{"formula": "Fe2CoPd", "sg": "P4/mmm", "xc": "DFT-PBE", "second-order elastic constant C12 [GPa]": 88.51, "second-order elastic constant C13 [GPa]": 150.0, "second-order elastic constant C33 [GPa]": 240.5, "second-order elastic constant C44 [GPa]": 96.81, "maximum local spin moment [μB]": 2.887}
{"formula": "wurtzite ZnSe", "sg": "P63mc", "case": "under +2% of biaxial strain in the (0001) plane", "xc": "DFT-PBE", "calculated largest Eg near the Fermi energy [eV]": 1.250, "calculated occupied-unoccupied gap [eV]": 1.250, "experiment": "unstrained ZnSe (wurtzite, P63mc): band gap = 2.8 eV"}
{"formula": "Sn3SiC4", "sg": "P-43m", "xc": "DFT-PBEsol", "compression modulus [GPa]": 154}
{"formula": "α-NaFeO2-type potassium bismuth sulfide(11-20) slab", "case": "10.2 Å film", "xc": "DFT (LDA)", "ionization potential (IP) [eV]": 4.6}
{"formula": "lead(II) chloride", "sg": "Fm-3m", "case": "neutral vacant Pb site, 24-atom cell, Cl-rich", "xc": "DFT-PBEsol", "defect formation enthalpy ΔHf [eV]": 1.8}
{"formula": "Ta2Nb4CN2", "sg": "C2", "xc": "DFT-PBE", "E_f [eV atom⁻¹]": -0.8}
{"formula": "lithium tetraselenophosphate(100) slab", "sg": "I-42m", "case": "14.9 Å film", "xc": "DFT-HSE06", "electron affinity (EA) [eV]": 3.8}
{"formula": "Sn2S3Se", "sg": "R-3m", "xc": "DFT-PBEsol", "arithmetic mean of the Voigt and Reuss shear moduli [GPa]": 25.51, "Young's modulus E in the Hill approximation [GPa]": 63.04, "second-order elastic constant C11 [GPa]": 74.91, "second-order elastic constant C12 [GPa]": 21.68, "second-order elastic constant C13 [GPa]": 19.64, "second-order elastic constant C33 [GPa]": 86.23}
{"formula": "HgZnSnSe3S", "sg": "P1", "xc": "DFT-PBEsol", "average volume per atom [A^3/atom]": 26}
{"formula": "Pb3SSe2(001) slab", "sg": "Immm", "case": "19.2 Å film", "xc": "revTPSS", "remark": "doubtful: it includes the strain energy of another functional's geometry", "specific surface energy [J/m²]": 0.4}
{"formula": "Ga5P2As3", "sg": "Cm", "case": "neutral vacant P site, 30-atom cell, from the pure elements", "xc": "PET-OMat-S+D3(BJ) (machine-learned potential)", "defect formation enthalpy ΔHf [eV]": 3.1}
{"formula": "TaNbW2 intermetallic", "sg": "P2/m", "xc": "PET-MAD-S 1.6 (machine-learned potential)", "E_f [eV atom⁻¹]": -0.1}
{"formula": "MnS", "case": "(001) film, about 12 Å thick", "xc": "RPBE", "remark": "not the ground state", "net magnetic moment μ [μ_B/atom]": 2.1}
{"formula": "germanium(001) slab", "sg": "P43212", "case": "9.0 Å film, hydrogen-capped", "xc": "DFT-PBEsol", "ionization potential (IP) [eV]": 5.1}
{"formula": "CdIn2Se2S2", "sg": "C2", "xc": "MACE-MPA-0+D3(BJ) (machine-learned potential)", "transverse elastic wave velocity in the polycrystal [km s⁻¹]": 1.792, "Debye temperature from elastic wave velocities [K]": 198.6}
{"formula": "PbGeCl4", "sg": "Pmn21", "xc": "revTPSS", "remark": "doubtful: it includes the strain energy of another functional's geometry", "E_f [eV atom⁻¹]": -1.0}
{"formula": "tetragonal silicon disulfide", "sg": "I-42d", "xc": "DFT-PBE", "lattice parameter along the a axis [Å]": 5.647, "c-axis length [Å]": 8.728, "ρ [g/cm3]": 2.200, "mean nearest-neighbor separation [Å]": 2.158, "average bond length from S to its 2 closest atoms [Å]": 2.158, "experiment": "a = 5.42, c = 8.718 Å (X-ray diffraction); SiS2 (orthorhombic, Ibam): density = 2.04 g/cm³"}
{"formula": "CdMnSeTe(11-20) slab", "sg": "R3m", "case": "8.7 Å film", "xc": "DFT-PBEsol", "remark": "not the ground state", "ionization potential (IP) [eV]": 4.7}
{"formula": "GeSiCSn(11-20) slab", "sg": "P3m1", "case": "3.7 Å film", "xc": "DFT-PBE", "electron affinity (EA) [eV]": 4.1}
{"formula": "lanthanum cobalt germanide LaCo2Ge", "sg": "R-3m", "case": "(11-20)-oriented surface, 8.1 Å film", "xc": "DFT-r2SCAN", "density of states N(E) averaged over approximately EF ± 0.2 eV [states/eV per atom]": 1.051}
{"formula": "zinc-blende AlP", "sg": "F-43m", "xc": "DFT-PBEsol", "lattice parameter along the a axis [Å]": 5.469, "ρ [g/cm3]": 2.353, "mean nearest-neighbor separation [Å]": 2.368, "shortest interatomic distance d_min [Å]": 2.368, "experiment": "a = 5.451 Å (sphalerite, 298 K), density = 2.38 g/cm³ (298 K)"}
{"formula": "Ga4SnSiO10", "sg": "Amm2", "case": "neutral vacant O site (site 4 of 6), 48-atom cell", "xc": "DFT-PBE", "calculated largest Eg near the Fermi energy [eV]": 1.614, "calculated occupied-unoccupied gap [eV]": 1.614}
{"formula": "Zr2PtNiSn2", "sg": "R3m", "xc": "DFT-PBE", "lowest optical phonon frequency at Γ (imaginary shown as negative) [cm-1]": 95.16}
{"formula": "matlockite-type bismuth chloride oxide", "case": "isolated sheet, 2 layers", "xc": "PBE+D3(BJ)", "cleaving energy [J/m²]": 0.4}
{"formula": "Sr2NF", "sg": "R-3m", "case": "(11-20) surface, 3.8 Å film", "xc": "PBE0@PBE", "calculated lowest direct band-gap energy E_dir [eV]": 1.976}
{"formula": "InAuPdSn intermetallic", "sg": "P3m1", "case": "(11-20)-oriented surface, 8.4 Å film", "xc": "DFT-r2SCAN", "density of states N(E) averaged over approximately EF ± 0.2 eV [states/eV per atom]": 0.485}
{"formula": "platinum palladium silicide Pt3PdSi2", "sg": "Amm2", "case": "neutral Pd-on-Pt antisite (site 1 of 4), 36-atom cell, from the pure elements", "xc": "DFT-PBEsol", "defect formation enthalpy ΔHf [eV]": -0.1}
{"formula": "sodium nickel oxide Na2NiO2", "sg": "C2/m", "case": "substitutional Cu impurity at the Ni site, 1 in 7", "xc": "DFT-r2SCAN", "lattice parameter along the a axis [Å]": 5.349, "lattice parameter b [Å]": 9.501, "c-axis length [Å]": 2.843, "mean distance between the dopant and its 4 nearest neighbours [Å]": 1.948, "volume change per atom [%]": 0.892}
{"formula": "GdPt3", "case": "(111) film, about 9 Å thick, with La for the outermost Gd", "xc": "DFT-PBEsol", "vacuum work function [eV]": 3.6}
{"formula": "gamma-titanium aluminide", "xc": "revPBE", "density of states N(E) averaged over approximately EF ± 0.4 eV [states/eV per atom]": 0.900}
{"formula": "CoAl4 intermetallic", "sg": "I4/m", "case": "(001)-oriented surface, 3.8 Å film", "xc": "optB88-vdW", "remark": "doubtful", "density of states N(E) averaged over approximately EF ± 0.2 eV [states/eV per atom]": 0.604}
{"formula": "TlBiSeTe", "sg": "R3m", "case": "(11-20) surface, 4.4 Å film", "xc": "HSE06@PBE", "calculated lowest direct band-gap energy E_dir [eV]": 1.847}